Simulation summary

Task: estimate the PET-OMAD-S (machine-learned potential) result for Pb₃SnTe₄ (P4/mmm, No. 123) ((001) in-plane biaxial strain of +1.2%).
Answer: atomic volume 33.7 Å³ per atom

Task: estimate the DFT-PBE result for La₂YLuO₆ (P3m1, No. 156) (ε_[0001] = +1%, uniaxial) (remark: doubtful).
Answer: harmonic average of the effective mass of holes over crystal directions 1.221 m_0

Q: What does rSCAN give for PbSn₄Te₅ (I4/mmm, No. 139) (ε_[100] = +1%, uniaxial)?
A: The calculated energy band gap is 0.21 eV.

Task: estimate the DFT-PBE result for Ni2TeCS2 (P21) (-0.5% biaxial strain in the (001) plane).
Answer: DOS near EF (about ±0.4 eV) 0.553 states/eV per atom, energy relative to the unstrained structure 0.400 meV atom⁻¹ and mean in-plane stress σ∥ (positive = tensile) -0.733 GPa

Q: What does DFT-PBE give for InGa₂AlO₆ (Cm, No. 8) ((001) in-plane biaxial strain of -1.6%)?
A: The atomic volume is 11.3 Å³ per atom.

Experimentally, Ba2LaRuO6 (P-1) at ambient pressure has an ordered moment of 1.96 μB (powder, for Ru, neutron diffraction).
Task: estimate the DFT-PBE result for Ba₂LaRuO₆ (R3̄, No. 148) (at a pressure of 5 GPa).
Answer: largest on-site spin moment 1.982 Bohr magnetons

In the lab, unstrained Rh (Fm-3m) shows a volume of 13.75 Å³/atom (diffraction).
Task: estimate the DFT-r2SCAN result for hexagonal close-packed elemental rhodium (ε_[0001] = -0.5%, uniaxial).
Answer: atomic volume 13.8 Å³ per atom

Q: What does rVV10 give for WPtS2Se2 (C2/m)?
A: The ΔHf is -0.28 eV per atom.

Experimentally, CdSe (P63mc) has a band gap of 1.8 eV (295 K).
Q: What does GW (G0W0 from PBE) give for wurtzite CdSe (P63mc)?
A: The calculated energy band gap is 1.32 eV.

Task: estimate the DFT-PBEsol result for CsYHf₂O₆ (P4/mmm, No. 123) (remark: doubtful: it includes the strain energy of another functional's geometry).
Answer: ΔHf -3.14 eV per atom

Q: What does HSE06@PBE give for Li2TaNbO6 (Fm-3m) (at 10 GPa)?
A: The calculated min. direct gap is 3.934 eV.

Task: estimate the PET-MAD-S 1.6 (machine-learned potential) result for InBAsBi (R3m, No. 160).
Answer: bulk modulus B 59 GPa